When ZrS2 (No. 29) (uniaxially strained by -0.75% along [100]) is calculated with RPBE, the hole mass (harmonic mean over directions) is 0.406 m_e.
When ScCo4Si (No. 187) ((0001) biaxial strain, ε = +1.2%) is calculated with PBE, the lattice constant a is 4.947 Å, the lattice constant c is 3.744 Å, the density is 6.462 g/cm³, the mean distance to the nearest neighbour is 2.438 Å, the shortest distance from Co to its first shell of neighbours is 2.354 Å and the longest distance from Co to its first shell of neighbours is 2.474 Å.
We ran PBE+D3(BJ) on 1T-SnSe2 and found that its lowest optical phonon at the zone centre (negative if imaginary) is 123.5 cm⁻¹.
We ran PBEsol on a sheet of ScSbSeTe2 (remark: doubtful) and found that its ionization energy is 5.68 eV.
We ran r2SCAN on CaCuP (No. 194) ((0001) biaxial strain, ε = -0.75%) (remark: doubtful) and found that its density of states within about 0.2 eV of the Fermi level is 0.069 states/eV per atom.
When a sheet of WTe2 (+2% biaxial strain in its plane) is calculated with PBEsol, the density of states within about 0.2 eV of the Fermi level is 0.150 states/eV per atom, the energy relative to the unstrained cell is 11.77 meV/atom and the mean in-plane stress, positive in tension is 2.545 N/m.
We ran Stillinger-Weber (force field) on Cd4Hg2SeSTe4 (No. 5) and found that its volume is 31.3 Å³/atom.
We ran r²SCAN+SOC on CsCl-type RuSi (Pm-3m) and found that its volume is 12.4 Å³/atom.
When LiCuS (F-43m) (at 12 GPa) is calculated with r²SCAN+D3(BJ) (remark: without LO-TO splitting), the top optical phonon is 475 cm-1.
When NiSi2 (Fm-3m) (+1.5% shear strain between [001] and [110]) is calculated with PBE, the density of states within about 0.2 eV of the Fermi level is 0.305 states/eV per atom, the mean Fermi velocity is 6.778 10⁵ m/s, the energy relative to the unstrained cell is 0.687 meV/atom and the shear stress is 1.123 GPa.
When scheelite-type HfGeO4 (uniaxially strained by -1.5% along [100]) is calculated with PBE, the lattice constant c is 10.64 Å, the density is 8.316 g/cm³, the mean distance to the nearest neighbour is 1.846 Å, the shortest distance from Ge to its first shell of neighbours is 1.789 Å, the longest distance from Ge to its first shell of neighbours is 1.793 Å and the mean transverse strain is 0.473 %. Measurements on unstrained HfGeO4 (I41/a) find a = 4.862, c = 10.497 Å.
When CsRbO (No. 216) (-1.5% biaxial (001) strain at constant perpendicular cell length) is calculated with HSE06@PBE, the calculated smallest direct gap is 3.693 eV.
When Be (No. 194) (at 8 GPa) is calculated with PBEsol (remark: without LO-TO splitting), the top optical phonon is 756 cm-1.
When RuIrGeSi (No. 99) ((001) biaxial strain, ε = -0.5%) is calculated with PBEsol, the lattice constant a is 2.885 Å, the lattice constant c is 6.404 Å, the density is 12.28 g/cm³, the mean distance to the nearest neighbour is 2.533 Å, the shortest distance from Ru to its first shell of neighbours is 2.481 Å and the longest distance from Ru to its first shell of neighbours is 2.916 Å.
We ran r2SCAN on HgFeF4 (No. 140) and found that its net moment is 0.00 μB/atom.
We ran PBE on VTaNbO6 (C2/m) (remark: doubtful: it includes the strain energy of another functional's geometry) and found that its energy of formation is -2.60 eV/atom.